Computed values

MACE-MPA-0 (machine-learned potential) run on Pb2ZrSnO6 (space group Pmm2) (remark: without LO-TO splitting) finished: highest phonon wavenumber at q = 0 (without LO–TO splitting) = 696 cm-1
MACE-MPA-0 (machine-learned potential) run on La2CrVO6 (space group P4/mmm) (remark: without LO-TO splitting) finished: highest phonon wavenumber at q = 0 (without LO–TO splitting) = 614 cm-1
DFT-PBEsol run on C15 CaAl2 (space group Fd-3m) (remark: without LO-TO splitting) finished: highest phonon wavenumber at q = 0 (without LO–TO splitting) = 360 cm-1
PET-OMat-S (machine-learned potential) run on Pt2GeSi (space group Pmma) (remark: without LO-TO splitting) finished: highest phonon wavenumber at q = 0 (without LO–TO splitting) = 331 cm-1
DFT-PBE run on Sn3N4 (space group P31c) (remark: without LO-TO splitting) finished: highest phonon wavenumber at q = 0 (without LO–TO splitting) = 728 cm-1
Tersoff (force field) run on GeSi5 (space group I-4m2), -1.5% biaxial strain in the (001) plane (remark: without LO-TO splitting) finished: highest phonon wavenumber at q = 0 (without LO–TO splitting) = 537 cm-1
DFT-PBEsol run on La2O3 (space group P6/mmm), -1% biaxial strain in the (0001) plane (remark: without LO-TO splitting) finished: highest phonon wavenumber at q = 0 (without LO–TO splitting) = 574 cm-1 [measured: unstrained La2O3 (P-3m1): highest zone-centre phonon 408 cm⁻¹ (single crystal, Raman spectroscopy)]
PET-MAD-S 1.6 (machine-learned potential) run on ordered Ta0.5Nb0.5N (space group Imm2) (remark: without LO-TO splitting) finished: highest phonon wavenumber at q = 0 (without LO–TO splitting) = 624 cm-1
PET-OMAD-S (machine-learned potential) run on WMo2 (space group P-3m1), +1.2% axial strain in the [0001] direction (remark: without LO-TO splitting) finished: highest phonon wavenumber at q = 0 (without LO–TO splitting) = 233 cm-1
Stillinger-Weber (force field) run on Cd2HgSTe2 (space group P3m1) (remark: without LO-TO splitting) finished: highest phonon wavenumber at q = 0 (without LO–TO splitting) = 337 cm-1
DFT-PBE run on h-ScN (space group P63/mmc) (remark: without LO-TO splitting) finished: highest phonon wavenumber at q = 0 (without LO–TO splitting) = 496 cm-1 [measured: ScN (Fm-3m): highest zone-centre phonon 340.7 cm⁻¹ (film, spectroscopic ellipsometry)]
GFN1-xTB (tight binding) run on WS2, sheet, +1% uniaxial strain in its plane, at right angles to a shortest lattice vector (remark: without LO-TO splitting) finished: highest phonon wavenumber at q = 0 (without LO–TO splitting) = 447 cm-1
MACE-MPA-0 (machine-learned potential) run on NaLiTa2O6 (space group R3) (remark: without LO-TO splitting) finished: highest phonon wavenumber at q = 0 (without LO–TO splitting) = 792 cm-1
DFT (LDA) run on B2 AgGd (space group Pm-3m) (remark: without LO-TO splitting) finished: highest phonon wavenumber at q = 0 (without LO–TO splitting) = 113 cm-1
PET-OMAD-S (machine-learned potential) run on K2NiF4-type Ba2PbO4 (remark: without LO-TO splitting) finished: highest phonon wavenumber at q = 0 (without LO–TO splitting) = 548 cm-1
DFT-PBE run on wurtzite SiGe (space group P63mc) (remark: without LO-TO splitting) finished: highest phonon wavenumber at q = 0 (without LO–TO splitting) = 399 cm-1 [measured: Si0.5Ge0.5 (diamond-type random alloy, Fd-3m): highest zone-centre phonon 490 cm⁻¹ (film, 300 K, Raman scattering)]
DFT (LDA) run on ordered Al0.5Ga0.5 (space group P4/mmm), at 6 gigapascals (remark: without LO-TO splitting) finished: highest phonon wavenumber at q = 0 (without LO–TO splitting) = 272 cm-1
DFT-PBE run on WZ InP, uniaxial ε_[1-100] = +1.6%, ε_⊥ = 0 (remark: without LO-TO splitting) finished: highest phonon wavenumber at q = 0 (without LO–TO splitting) = 310 cm-1 [measured: unstrained InP (zinc blende (B3), F-43m): highest zone-centre phonon 306.9 cm⁻¹ (confocal micro-Raman)]
DFT-PBE run on In2O (space group Pn-3m) (remark: without LO-TO splitting) finished: highest phonon wavenumber at q = 0 (without LO–TO splitting) = 256 cm-1
DFT-r2SCAN run on MgCdSe2 (space group P3m1) (remark: without LO-TO splitting) finished: highest phonon wavenumber at q = 0 (without LO–TO splitting) = 275 cm-1
DFT-r2SCAN run on LiAgGa2 (space group Fm-3m) (remark: without LO-TO splitting) finished: highest phonon wavenumber at q = 0 (without LO–TO splitting) = 299 cm-1
PET-MAD-S 1.6 (machine-learned potential) run on YSc3AlN5 (space group R3m) (remark: without LO-TO splitting) finished: highest phonon wavenumber at q = 0 (without LO–TO splitting) = 698 cm-1
PET-OMAD-S+D3(BJ) (machine-learned potential) run on β-SbO2 (space group C2/c), +3% uniaxial strain along [100], other dimensions held (remark: without LO-TO splitting) finished: highest phonon wavenumber at q = 0 (without LO–TO splitting) = 740 cm-1
SevenNet-0 (machine-learned potential) run on NbMnC (space group Pnc2) (remark: without LO-TO splitting) finished: highest phonon wavenumber at q = 0 (without LO–TO splitting) = 693 cm-1